First-principles data

| compound | space group | case | functional | remark | result | experiment |
|---|---|---|---|---|---|---|
| ZrC2 | I4_1/amd | - | DFT (PBE) | - | ρ_calc 3.767 g cm⁻³; mean NN distance 2.206 Å; a-axis length 4.330 Å; lattice parameter c 10.84 Å; mean distance between the carbon site and the 3 closest atoms 2.232 Å | - |
| MnSi | P63/mmc | started as NiAs type | optB88-vdW | - | N(E) within ~0.2 eV of EF 0.956 states/eV per atom; Fermi velocity averaged over the Fermi surface 2.868 10⁵ m/s; spin polarisation in the vicinity of the Fermi level -6.14 %; largest single-site spin moment (m_max) 0.148 μB | MnSi (B20, P213): ordered moment = 0.4 μB (for Mn, approximate, helical ordered state) |
| NaAs | P2_12_12_1 | P = 1 GPa | DFT-LDA | - | average volume per atom 22 Å^3/atom | - |
| SmY2O4Cl | P4/mmm | - | SevenNet-0 (machine-learned potential) | - | lowest Γ-point phonon frequency excluding acoustic modes (imaginary reported as negative) -77.94 cm^-1 | - |
| AlGaIn2Se6 | P-6m2 | - | SevenNet-0+D3(BJ) (machine-learned potential) | - | average volume per atom 24 Å^3/atom | - |
| Sn2Os3La | P6/mmm | - | DFT (PBE) | - | ρ_calc 12.90 g cm⁻³; mean NN distance 2.805 Å; a-axis length 5.742 Å; lattice parameter c 4.270 Å; mean distance between the osmium site and the 8 closest atoms 2.787 Å | - |
| TaVO5 | Pmc21 | on the lattice of TaNbO5 | DFT (PBEsol) | - | electron effective mass 1.10 m0 | - |
| AgIrRu2 | C2/m | - | SevenNet-l3i5 (machine-learned potential) | - | Hill shear modulus 46.03 GPa; modulus of elasticity (Hill average) 129.1 GPa; ν (Hill average) 0.402; longitudinal sound velocity vl (polycrystalline) 4.486 km/s; transverse acoustic velocity vT in polycrystalline form 1.816 km/s; θD from elastic constants 248.6 K | - |
| Re2W2SeTe7 | Pm | - | optB88-vdW | - | N(E) within ~0.4 eV of EF 0.462 states/eV per atom | - |
| FeCdO2 | P4/mmm | - | DFT (PBEsol) | - | c12 152.3 GPa; c13 129.6 GPa; c33 203.6 GPa; c44 39.83 GPa; largest single-site spin moment (m_max) 3.623 μB; ν (Hill average) 0.381 | - |
| SnSi7C8 | R3m | -1.5% uniaxial strain along [0001], other dimensions held | DFT (PBE) | doubtful: the gap is so narrow that the bands may be inverted | electron effective mass 0.31 m0 | - |
| GaZnNi8La2 | P-6m2 | - | MACE-MPA-0 (machine-learned potential) | - | compression modulus 121 GPa | - |
| GaSe | - | two-dimensional structure | rSCAN | - | computed Eg^dir 2.507 eV | - |
| SnTi2CaO6 | Fm-3m | - | DFT (PBEsol) | - | electron effective mass 0.58 m0 | - |
| CuAg5Ge2 | Pmm2 | with the lattice vectors of Ag5CuSn2 | DFT (PBE) | - | computed energy gap 0.0 eV | - |
| ZrO2 | P4_2/nmc | biaxially strained by +1.5% in the (110) plane | GW (G0W0@PBE) | - | computed energy gap 5.5 eV | unstrained ZrO2 (tetragonal, P42/nmc): band gap = 5.8 eV |
| Al3Ga2P3As2 | R3m | - | MACE-MPA-0 (machine-learned potential) | - | average volume per atom 22 Å^3/atom | - |
| ordered Hg0.5Cd0.5Se | P3m1 | - | MACE-MPA-0 (machine-learned potential) | - | lowest Γ-point phonon frequency excluding acoustic modes (imaginary reported as negative) 28.63 cm^-1 | - |
| ordered AlP0.5As0.5 | P-4m2 | - | RPBE | - | lowest Γ-point phonon frequency excluding acoustic modes (imaginary reported as negative) 123.6 cm^-1 | - |
| In2AlAs2Sb | P3m1 | - | DFT (PBE) | - | E_f -0.2 eV atom⁻¹ | - |
| ordered Ta0.5Nb0.5W | C2/m | C2/m site ordering, fraction of unlike pairs = 67% | PET-OMAD-S (machine-learned potential) | - | average volume per atom 17 Å^3/atom | - |
| ScGaAlN3 | I4mm | - | SevenNet-0 (machine-learned potential) | - | E_f -1.0 eV atom⁻¹ | - |
| hexagonal diamond Si | - | +1% uniaxial strain parallel to [1-100] | modified Tersoff (force field) | - | average volume per atom 20 Å^3/atom | unstrained Si (Fd-3m): volume = 20.02 Å³/atom (300 K, diffraction) |
| HfWZr2Se8 | - | two-dimensional structure | DFT (PBE) | - | work function Φ 5.0 eV | - |